DFT results

FeSnSe<sub>3</sub> (space group I-4m2)
functional: r2SCAN+rVV10
max. atomic moment: 2.25 Bohr magnetons
volume magnetization μ<sub>0M</sub>: 0.00 T
abs(P(E<sub>F</sub>)): 0.00 %

MnCrO4 (space group Cmmm)
functional: r2SCAN+U
max. atomic moment: 2.67 Bohr magnetons
volume magnetization μ<sub>0M</sub>: 1.03 T
abs(P(E<sub>F</sub>)): 100 %
E(lowest non-FM order) − E(FM): 4.5 meV per magnetic atom
lab value: Mn0.5Cr0.5O2 (alloy, orthorhombically distorted rutile, CaCl2 type, Pnnm): saturation moment per atom = 0.107 μB

Co<sub>3</sub>Rh<sub>8</sub>Ga<sub>5</sub> (space group Pm-3m)
functional: r2SCAN
max. atomic moment: 2.12 Bohr magnetons
volume magnetization μ<sub>0M</sub>: 0.46 T
abs(P(E<sub>F</sub>)): 48 %
E(lowest non-FM order) − E(FM): 43 meV per magnetic atom

TaVGe2 (space group Immm)
functional: r2SCAN
max. atomic moment: 0.85 Bohr magnetons
volume magnetization μ<sub>0M</sub>: 0.00 T
abs(P(E<sub>F</sub>)): 0.00 %
E(lowest non-FM order) − E(FM): -26 meV per magnetic atom

AuCrF<sub>3</sub> (space group P1)
functional: r2SCAN+U
remark: the magnetic order is undecided
max. atomic moment: 2.77 Bohr magnetons
volume magnetization μ<sub>0M</sub>: 0.04 T
abs(P(E<sub>F</sub>)): 14 %

perovskite RbVF<sub>3</sub>
functional: r2SCAN+U
max. atomic moment: 2.28 Bohr magnetons
volume magnetization μ<sub>0M</sub>: 0.00 T
E(lowest non-FM order) − E(FM): -32 meV per magnetic atom

Nb<sub>2</sub>Cr<sub>4</sub>C<sub>3</sub> (space group Amm2)
functional: r2SCAN
max. atomic moment: 2.72 Bohr magnetons
volume magnetization μ<sub>0M</sub>: 0.00 T
abs(P(E<sub>F</sub>)): 0.00 %

CoFeF<sub>5</sub> (space group P-1)
functional: r2SCAN+U
max. atomic moment: 4.06 Bohr magnetons
volume magnetization μ<sub>0M</sub>: 0.00 T
E(lowest non-FM order) − E(FM): -58 meV per magnetic atom

RbFeMo2O8 (space group P-3)
functional: r2SCAN+U
max. atomic moment: 4.05 Bohr magnetons
volume magnetization μ<sub>0M</sub>: 0.00 T
E(lowest non-FM order) − E(FM): -2 meV per magnetic atom
lab value: ordered moment = 3.9 μB (for Fe, 2 K, neutron diffraction)

Mn<sub>4</sub>Co<sub>3</sub>Ni (space group P4/mmm)
functional: r2SCAN
max. atomic moment: 3.41 Bohr magnetons
volume magnetization μ<sub>0M</sub>: 0.34 T
abs(P(E<sub>F</sub>)): 44 %
E(lowest non-FM order) − E(FM): -123 meV per magnetic atom

MnCrF<sub>7</sub> (space group C222<sub>1</sub>)
functional: r2SCAN+U+rVV10
max. atomic moment: 2.39 Bohr magnetons
volume magnetization μ<sub>0M</sub>: 0.00 T
E(lowest non-FM order) − E(FM): -10 meV per magnetic atom

Fe2O(AsF6)4 (space group Pmc21)
functional: r2SCAN+U+rVV10
max. atomic moment: 3.73 Bohr magnetons
volume magnetization μ<sub>0M</sub>: 0.00 T
E(lowest non-FM order) − E(FM): -178 meV per magnetic atom

NbVTe<sub>4</sub> (space group P-3m1)
functional: r2SCAN
remark: the magnetic order is undecided
max. atomic moment: 1.62 Bohr magnetons
volume magnetization μ<sub>0M</sub>: 0.12 T
abs(P(E<sub>F</sub>)): 34 %
E(lowest non-FM order) − E(FM): 8 meV per magnetic atom

Li<sub>12</sub>MnO<sub>7</sub> (space group C2)
functional: r2SCAN+U
max. atomic moment: 3.97 Bohr magnetons
volume magnetization μ<sub>0M</sub>: 0.00 T
E(lowest non-FM order) − E(FM): -2 meV per magnetic atom

Ti<sub>3</sub>B<sub>2</sub> (space group Cmmm)
functional: r2SCAN
max. atomic moment: 1.00 Bohr magnetons
volume magnetization μ<sub>0M</sub>: 0.00 T
abs(P(E<sub>F</sub>)): 0.00 %
E(lowest non-FM order) − E(FM): -8 meV per magnetic atom

La5Th8PuAm (space group P3m1)
functional: r2SCAN
max. atomic moment: 7.11 Bohr magnetons
volume magnetization μ<sub>0M</sub>: 0.00 T
abs(P(E<sub>F</sub>)): 0.00 %
E(lowest non-FM order) − E(FM): -5 meV per magnetic atom